C6Cl2N2S4 in P21/c, at 6 GPa | DFT (LDA) (remark: doubtful: the gap is so narrow that the bands may be inverted) | mean electron mass 0.88 m_e
tetragonal HfPd₂In in P4/mmm, tetragonal | OFR2 (remark: doubtful) | mean Fermi velocity 5.265 10⁵ m/s
tetragonal In₄Ga₂N₃As₃ in P4̄m2, tetragonal | hybrid DFT (HSE06) (remark: doubtful: it includes the strain energy of another functional's geometry) | energy of formation 0.01 eV/atom
orthorhombic barium disilicide, -1.5% biaxial strain in the (010) plane | hybrid DFT (HSE06) | calculated smallest direct gap 1.378 eV; vs experimental value: BaSi2 (Pnma): smallest direct gap 1.39 eV (film, 500 nm, 295 K, direct absorption edge from photocurrent spectrum)
orthorhombic SnPSe in Immm, orthorhombic | DFT (PBEsol) | energy of formation 0.03 eV/atom
rhombohedral Ru₂Al₂Co in R3m, rhombohedral | MACE-MPA-0 (machine-learned potential) | elastic constant C44 67.56 GPa | Poisson's ratio (Hill average) 0.293 | longitudinal speed of sound in a polycrystal 6.134 km/s | transverse speed of sound in a polycrystal 3.318 km/s | elastic Debye temperature 460.4 K
monoclinic Co₄PtNi₃ in C2/m, monoclinic, -1.5% biaxial strain in the (100) plane | DFT (r2SCAN) | calculated band gap 0.00 eV
orthorhombic Si₃GeC₂ in Cmc2₁, orthorhombic, +1% uniaxial strain along [100], other dimensions held | DFT (PBEsol) | hole mass (harmonic mean over directions) 0.658 m_e | energy relative to the unstrained cell 1.126 meV/atom | uniaxial stress, positive in tension 3.191 GPa
orthorhombic Co₆Sn₅Al in Cmmm, orthorhombic, +1.2% biaxial strain in the (010) plane | DFT (r2SCAN) | longest distance from Co to its first shell of neighbours 3.217 Å | strain normal to the (010) plane -1.460 %
orthorhombic TiHf₂VO₈ in C222, orthorhombic, +2% biaxial strain in the (100) plane | DFT (r2SCAN) | volume 12.8 Å³/atom
Mo3S4Se2 in Cm | HSE12 | calculated smallest direct gap 2.123 eV
C16H11ClO in P1, -1% biaxial strain in the (001) plane | rVV10 | calculated band gap 2.10 eV